DFT results

PBEsol+D3 predicts that GeSi2C2Sn (Imm2, No. 44) (at 3 GPa) has a density of states within about 0.2 eV of the Fermi level of 0.244 states/eV per atom.
rigid-ion Morse (force field) predicts that orthorhombic tridymite (SiO2) (C2221) (+0.75% uniaxial strain along [100]) has a volume of 15.4 Å³ per atom. In the lab, unstrained SiO2 (C2221) shows a volume of 15.08 Å³/atom (diffraction).
GGA-PBEsol gives TiVSi2 (P2_1/m, No. 11) a volume of 13.7 Å³ per atom.
PW91 gives TiB (titanium monoboride) (Pnma, No. 62) a volume of 10.7 Å³ per atom. When it is measured, the volume is 10.67 Å³/atom (diffraction).